DFT results

Ta4AlC3 (P63/mmc) by revTPSS → B0 249 GPa [experimental value: bulk modulus 261 GPa (powder, anvil cell compression)]
YPtSb (F-43m) by r2SCAN+D3 → atomic volume 23 Å^3/atom [experimental value: volume 23.05 Å³/atom (diffraction)]